Within PBEsol, the neutral Va_{V} defect (site 1 of 2) in V2TiHfO8 (space group #35) (supercell of 24 atoms) (remark: doubtful) is found to have a maximum local spin moment of 0.003 μB.
VSeO4 (space group #14) was studied in optB88-vdW, where its maximum local spin moment equals 0.944 μB.
Within PBE, CrKRbCsF6 (space group #216) is found to have a maximum local spin moment of 3.006 μB.
MnHgO3 (space group #221) was studied in PBEsol, where its maximum local spin moment equals 2.508 μB.
Within r2SCAN, a (0001)-oriented surface of hexagonal gadolinium oxide (film 11.7 angstroms in thickness) is found to have a maximum local spin moment of 6.752 μB.
A nanosheet of ordered VCl1.5Br1.5 was studied in PBE, where its maximum local spin moment equals 1.770 μB.
In the lab, Sr2NiMoO6 (I4/m) shows an ordered moment of 1.88 μB (for Ni, 20 K, neutron powder diffraction). Within mBJ, strontium nickel molybdate (Sr2NiMoO6) (space group #87) is found to have a maximum local spin moment of 1.784 μB.
Within PBE+U, Li2MnSiO4 (space group Fmm2) is found to have a maximum local spin moment of 4.657 μB.
GaCrS2Br2 (space group #25) was studied in r2SCAN, where its maximum local spin moment equals 2.794 μB.
Within PBEsol+U, MnLi2N2 (space group #164) is found to have a maximum local spin moment of 3.261 μB.
AlFe6AsN2 (space group #121) was studied in HSEsol, where its maximum local spin moment equals 2.556 μB.
TiInF4 (space group #215) was studied in r2SCAN, where its maximum local spin moment equals 0.914 μB.
Within PBEsol, a (100)-oriented surface of VHfO4 (space group #113) (film 9.3 angstroms in thickness) is found to have a maximum local spin moment of 1.042 μB.
Within PBE, LiSrTiH6 (space group F-43m) is found to have a maximum local spin moment of 0.649 μB.
Within TASK, the Pb_{Al} defect (site 1 of 2) in Al2TiYO6 (space group #146) (25% Pb-doped) (remark: doubtful: the cells may differ in a second way, such as a distortion that only some of them made, so their differences needn't come from the stated change) is found to have a maximum local spin moment of 0.166 μB.
In the lab, MnCr2S4 (Fd-3m) shows an ordered moment of 4.7 μB (for Mn, at 4.2 K, by neutron diffraction). Within r2SCAN+rVV10, MnCr2S4 (space group I41/amd) is found to have a maximum local spin moment of 4.257 μB.
Within PBE, a nanosheet of MnP2SnSe4S2 is found to have a maximum local spin moment of 3.999 μB.
Within r2SCAN+D3(BJ), a neutral P interstitial in GaAl5P6 (space group C222) (24-atom cell) is found to have a maximum local spin moment of 0.132 μB.
Within HSE06, a nanosheet of SnVS4 (space group #12) (2 layers thick) is found to have a maximum local spin moment of 1.131 μB.
Within PBEsol, the Mo_{Nb} defect in ilmenite-type lithium niobate (on 1 of 8 sublattice sites) (remark: doubtful) is found to have a maximum local spin moment of 0.672 μB.
The N_{S} defect in LaSO (space group #64) (12.5% N-doped) was studied in PBEsol, where its maximum local spin moment equals 0.317 μB.
Within PBE, a nanosheet of manganese phosphorus trisulfide (MnPS3) (remark: not the ground state) is found to have a maximum local spin moment of 4.079 μB.
Within HSE06, a nanosheet of chromium thiophosphate (CrPS4) (space group #12) (1 monolayer) is found to have a maximum local spin moment of 3.051 μB.
NbRuO4 (space group #22) was studied in PBE, where its maximum local spin moment equals 0.265 μB.